Formula  Symmetry  Case  Functional  Remark  Formation enthalpy [eV per atom]  observed
Li2ZrSeO6  R3  -  DFT (r2SCAN)  doubtful: two programs disagree under PBEsol  -2.09  -
Si2CO6  C222  -  DFT (PBEsol)  doubtful: it includes the strain energy of another functional's geometry  -2.17  -
HfZrTi2Si4  Pmmm  -  DFT (PBEsol)  -  -0.58  -
HgMg7S6Te2  P3m1  -  SevenNet-0 (machine-learned potential)  -  -1.09  -
Rb2Ca2Cl5Br  Cmmm  -  RPBE  doubtful: it includes the strain energy of another functional's geometry  -2.15  -
CuPdOSe  Cm  -  DFT (PBEsol)  doubtful: it includes the strain energy of another functional's geometry  -0.12  -
HfZr2TiS8  P-42m  -  WC  -  -1.51  -
B5P3As2  R3m  -  MACE-MPA-0 (machine-learned potential)  -  -0.23  -
MnFeCo3Ni3  P-4m2  -  DFT (PBEsol)  -  -0.01  -
Al2AsP  P-4m2  -  DFT-LDA  -  -0.55  -
Tb2Cu9Mn3P7  Pm  -  DFT (PBE)  -  -0.45  -
Cu3Au-type Pt3Zn  -  -  PET-OMat-S (machine-learned potential)  -  -0.33  -
rock-salt SiC  Fm-3m  -  SevenNet-l3i5 (machine-learned potential)  -  0.48  SiC (3C, F-43m): formation enthalpy -66.9 kJ/mol (300 K)
AuPb4  Ccce  started as Ccce  AM05  doubtful: it includes the strain energy of another functional's geometry  -0.02  -
SbVC2  P6_3mc  -  r2SCAN+rVV10  doubtful: it includes the strain energy of another functional's geometry  0.75  -
Ti2AuCuSi4  P-4m2  -  DFT (PBE)  doubtful: it includes the strain energy of another functional's geometry  -0.36  -
γ-Si3N4  Fd-3m  -  PET-MAD-S 1.6 (machine-learned potential)  -  -1.14  formation enthalpy -776 kJ/mol (powder, oxide melt drop solution calorimetry)
W2RuFe3  Ama2  -  WC  doubtful: it includes the strain energy of another functional's geometry  0.02  -
AuVOSe  Pmm2  -  WC  doubtful: it includes the strain energy of another functional's geometry  -0.65  -
W2Se3Te  P3m1  -  DFT (r2SCAN)  doubtful: it includes the strain energy of another functional's geometry  -0.43  -
Ir4SiGe3  Pm  -  WC  doubtful: it includes the strain energy of another functional's geometry  -0.42  -
LaIr3Si2  P6/mmm  -  DFT (PBEsol)  -  -0.95  -
Ru4GeSi3  R3  -  PET-OMat-S (machine-learned potential)  -  -0.51  -
Na2CuCl3  P-3m1  -  PET-OMat-S (machine-learned potential)  -  -1.40  -